DFT results

GGA-PBE gives SrNi2As2 (space group I4/mmm) (biaxial ε∥ = +1.2%, (001) plane) a unit cell dimension a of 4.208 Å, a c-axis length of 10.36 Å, a volumetric mass density of 6.427 g/cm^3, an average nearest-neighbor distance of 2.576 Å, a distance from nickel to the closest atom in its first coordination shell of 2.392 Å and a distance from nickel to the furthest atom in its first coordination sphere of 2.392 Å. In experiments on unstrained SrNi2As2 (ThCr2Si2-type collapsed tetragonal, I4/mmm), a = 4.148, c = 10.231 Å (single crystal, 300 K, single-crystal XRD).
r²SCAN predicts that ordered GaP0.5As0.5 (space group Pmn2_1) (biaxial ε∥ = -2%, (001) plane) has a unit cell dimension a of 3.854 Å, a b-axis lattice constant of 7.706 Å, a c-axis length of 5.642 Å, a volumetric mass density of 4.862 g/cm^3, an average nearest-neighbor distance of 2.364 Å and a distance from gallium to the closest atom in its first coordination shell of 2.343 Å.
PBE+U gives Mn4Sn2O9F2 (space group C2/m) a unit cell dimension a of 14.23 Å, a b-axis lattice constant of 3.821 Å, a c-axis length of 10.18 Å and an interaxial angle β in the conventional cell of 133.1 °.
GGA-PBEsol gives AgBiS2 (space group R-3m) a unit cell dimension a of 3.989 Å, a c-axis length of 18.48 Å, a volumetric mass density of 7.450 g/cm^3, an average nearest-neighbor distance of 2.744 Å, a distance from bismuth to the closest atom in its first coordination shell of 2.827 Å and a distance from bismuth to the furthest atom in its first coordination sphere of 2.827 Å. Experimentally, it has a = 4.07, c = 19.06 Å (β, matildite). Experimentally, AgBiS2 (matildite, P-3m1) has a density of 6.9 g/cm³ (specific gravity of mineral).